How well do first-principles methods describe C5H5CuN3O5 (Pnma)?

Volume. Calculations give 9.88 Å³/atom with r2SCAN+rVV10. Measurements give 10.20 Å³/atom (173 K, diffraction).